Pd2Ga (Pnma), (001) surface, 7.8 Å film by PBEsol => density of states within about 0.2 eV of the Fermi level 0.332 states/eV per atom
beta-TeO2, atomically thin sheet, 2 layers thick by revPBE+D3(BJ) => calculated band gap 2.38 eV [lab value: TeO2 (Pbca): band gap 3.7 eV (nanostructure, 2 layers)]
SrPbHf2O6 (I-42m), (100) surface, 5.7 Å film by WC => electron affinity 1.06 eV
cubic Cs2PtH6(1 1 0) surface (Fm-3m, no. 225), film 6.3 angstroms in thickness by PBEsol => distance between the film's outermost nuclei 5.053 Å, shortest distance between two atoms 1.628 Å
TiVSiGe (Pmm2), In substituting for Si, 12.5% In by r²SCAN => lattice constant a 2.924 Å, lattice constant b 8.225 Å, lattice constant c 4.926 Å, mean distance from the doped site to its 12 nearest neighbours 2.822 Å, change in volume per atom 2.061 %
trigonal In2GaAs3 (P3m1, no. 156), arsenic-site germanium (site 4 of 6), dopant: Ge, 16.7% by PBEsol+D3(BJ) => calculated gap between filled and empty levels 0.000 eV
Si3As2P, sheet by WC (remark: doubtful: it includes the strain energy of another functional's geometry) => energy of mixing from SiP and SiAs as such sheets 6.191 meV/atom
trigonal TiWCN(11-20) surface (P3m1, no. 156), film 7.2 angstroms in thickness by LDA => mean distance to the nearest neighbour 2.049 Å, distance between the film's outermost nuclei 5.558 Å, shortest distance between two atoms 1.931 Å
orthorhombic ordered Sn0.5Ge0.5O2(0 1 0) surface (Cmmm, no. 65), film 9.8 angstroms in thickness by HSE06@PBE => calculated smallest direct gap 2.508 eV
In3Ga4P5As2 (Cm) by PBE => shear modulus (Hill average) 37.99 GPa, Young's modulus (Hill average) 95.03 GPa, Poisson's ratio (Hill average) 0.251, Vickers hardness (empirical estimate) 5.737 GPa
trigonal Ga4Te2SeS (P3m1, no. 156), gallium-site silicon (site 4 of 4), 1 out of 16 by LDA => calculated gap between filled and empty levels 0.000 eV
BiSbTe3, neutral bismuth on the tellurium site (next to 3 Bi and 3 Sb) in a sheet, pure-element reservoirs, 20-atom supercell by PBE => defect formation energy 1.36 eV